ordered Zr₀.₅Ti₀.₅N [P3m1] was studied in PBEsol, where its volume equals 10.6 Å³/atom.
Within PBE, W2Mo [P-3m1] (-1.5% biaxial strain in the (0001) plane) is found to have a density of states within about 0.2 eV of the Fermi level of 0.490 states/eV per atom and a mean Fermi velocity of 8.081 10⁵ m/s.
Within GFN1-xTB (tight binding), GeSi₂ [P3m1] (biaxially strained by -1.6% in the (112̄0) plane) is found to have an energy relative to the unstrained cell of 5.851 meV/atom and a mean in-plane stress, positive in tension of -2.586 GPa.
MgSnSi2O7 [C2] was studied in PBE, where its lattice constant a equals 6.562 Å, its lattice constant b equals 8.478 Å, its lattice constant c equals 4.727 Å, its density equals 4.043 g/cm³, its mean distance to the nearest neighbour equals 1.716 Å and its β of the conventional cell equals 103.6 °.
Within GFN1-xTB (tight binding), a sheet of WMoS4 (-1.5% biaxial strain in its plane) is found to have a mean electron effective mass of 0.57 m_e.
Within r2SCAN+SOC, TaWO4 [P-6m2] (+0.75% biaxial strain in the (0001) plane) is found to have a density of states within about 0.2 eV of the Fermi level of 0.471 states/eV per atom.
Within PBEsol, MoOS [P4/nmm] is found to have a density of states within about 0.2 eV of the Fermi level of 0.546 states/eV per atom.
palladium (Pd) [Fm3̄m] was studied in r2SCAN, where its volume equals 15.0 Å³/atom. When Pd (Fm-3m) is measured, the volume is 14.75 Å³/atom (diffraction).
NiPtFeMn [Pmmm] (biaxially strained by +2.4% in the (010) plane, cell otherwise fixed) was studied in PBE, where its mean distance to the nearest neighbour equals 2.662 Å, its shortest distance from Pt to its first shell of neighbours equals 2.662 Å and its longest distance from Pt to its first shell of neighbours equals 2.710 Å.
Al₆P₄AsSb [Cm] was studied in PBE, where its mean distance from the Al site to its 4 nearest neighbours equals 2.454 Å.
Co₈Nb₃Ti [P4̄m2] was studied in PBE, where its density of states within about 0.4 eV of the Fermi level equals 1.553 states/eV per atom, its spin polarisation near the Fermi level equals -7.72 % and its largest spin moment on one atom equals 0.305 μB.
Within PET-OMat-S (machine-learned potential), Zr₅Hf₂CN₆ [Cm] (biaxially strained by -1.2% in the (001) plane) is found to have an energy relative to the unstrained cell of 4.849 meV/atom and a mean in-plane stress, positive in tension of -5.454 GPa.
Within PBE, HgZnGaSb2 [P2/m] (at 4 GPa) is found to have a density of states within about 0.2 eV of the Fermi level of 0.389 states/eV per atom.
Within SevenNet-l3i5 (machine-learned potential), sodium ozonide (NaO₃) [I4/mcm] is found to have an elastic constant C44 of 3.60 GPa and a Poisson's ratio (Hill average) of 0.343.
face-centered cubic iridium was studied in BLYP, where its volume equals 15.2 Å³/atom. Experiment gives it a volume of 14.15 Å³/atom (diffraction).
Within PBE+D3(BJ), BiCuSe₂ [Pmmn] (biaxially strained by +0.8% in the (010) plane) is found to have a density of states within about 0.2 eV of the Fermi level of 0.228 states/eV per atom and an energy relative to the unstrained cell of 0.674 meV/atom.
Within PBE, ordered CuTa₀.₅Nb₀.₅O₃ [R3] (at a pressure of 6 GPa) is found to have a hole mass (harmonic mean over directions) of 2.312 m_e.
lead metaantimonate (PbSb₂O₆) [P3̄1m] (biaxially strained by +1.5% in the (112̄0) plane) was studied in mBJ, where its computed band gap equals 3.20 eV. When unstrained PbSb2O6 (P-31m) is measured, the band gap is 3.54 eV (powder, UV-vis diffuse reflectance).
W3MoGeSi7 [Pmm2] (+2.25% shear strain between [001] and [010]) was studied in r2SCAN+rVV10, where its density of states within about 0.4 eV of the Fermi level equals 0.107 states/eV per atom.
Within PBE, a 2D sheet of ordered Sn₀.₅Ge₀.₅Sb₂Te₄ (+1.6% in-plane uniaxial strain perpendicular to the shortest lattice vector, other dimensions fixed) is found to have a mean distance to the nearest neighbour of 3.004 Å, a height between the outermost atoms of 11.25 Å, a shortest distance from Ge to its first shell of neighbours of 2.821 Å and a longest distance from Ge to its first shell of neighbours of 2.842 Å.
In₈CdFe [C222] (+5.4% [010]/[100] shear strain) was studied in PBEsol, where its density of states within about 0.2 eV of the Fermi level equals 0.576 states/eV per atom, its spin polarisation near the Fermi level equals -29.92 %, its largest spin moment on one atom equals 1.761 μB, its energy relative to the unstrained cell equals 2.755 meV/atom and its shear stress equals 0.568 GPa.
Within PBEsol, Ge₂BiSb₃Te₈ [Pm] is found to have a computed band gap of 0.26 eV.
In₂CuAuO₄ [C2/m] ([100] axis strained uniaxially by -1.6%) was studied in PBEsol (remark: doubtful: the gap is so narrow that the bands may be inverted), where its mean electron effective mass equals 0.61 m_e.
Within PBEsol, CuPt-ordered Ga₀.₅Al₀.₅As is found to have a computed smallest direct gap of 0.812 eV.